{"formula": "fergusonite gadolinium niobate", "case": "europium atom occupying a gadolinium lattice site (Eu_Gd), 1 of 4 replaced", "xc": "HSE06", "remark": "doubtful", "calculated widest gap in the density of states around EF [eV]": 3.562, "lab value": "undoped GdNbO4 (monoclinic fergusonite, C2/c): band gap 4.93 eV (powder, UV-vis diffuse reflectance)"}
{"formula": "BaMnS2O8", "sg": "R-3", "case": "neutral manganese-on-sulfur antisite (Mn_S), 36-atom simulation cell", "xc": "HSE06", "calculated widest gap in the density of states around EF [eV]": 2.215, "calculated HOMO-LUMO gap [eV]": 0.692, "net μ_spin per cell [Bohr magnetons]": 16, "highest spin moment of any atom [Bohr magnetons]": 4.333}
{"formula": "K3LiIrO4", "sg": "C2/c", "case": "neutral vacant lithium site (Va_Li), 36-atom simulation cell", "xc": "HSE06", "calculated widest gap in the density of states around EF [eV]": 1.173, "calculated HOMO-LUMO gap [eV]": 0.354, "net μ_spin per cell [Bohr magnetons]": 11, "highest spin moment of any atom [Bohr magnetons]": 1.448}
{"formula": "B-tantalum pentoxide", "sg": "C2/c", "xc": "r²SCAN", "calculated widest gap in the density of states around EF [eV]": 3.666, "calculated HOMO-LUMO gap [eV]": 3.666, "lab value": "Ta2O5 (Amm2): band gap 4.0 eV (powder, diffuse reflectance)"}